[PBE] Na2SbNbO6 in R-3: V/N = 12 Å³ per atom
[PBEsol] zinc-blende GaAs: V/N = 23 Å³ per atom [lab value: volume = 22.59 Å³/atom (diffraction)]
[MACE-MPA-0 (machine-learned potential)] Co4HfZrSiGe3 in Amm2: V/N = 14 Å³ per atom
[PBEsol] alpha-cristobalite SiO2 in P43212: V/N = 15 Å³ per atom [lab value: volume = 14.40 Å³/atom (338 K, diffraction)]